Simulation summary

compound & symmetry & method & volume [Å³ per atom] & experimental value \\
\hline
L12 Fe3Pt & - & EAM (force field) & 11.9 & volume = 12.97 Å³/atom (diffraction) \\
A-type Lu2O3 & P-3m1 & GGA-PBE & 12.7 & Lu2O3 (I213): volume = 14.02 Å³/atom (diffraction) \\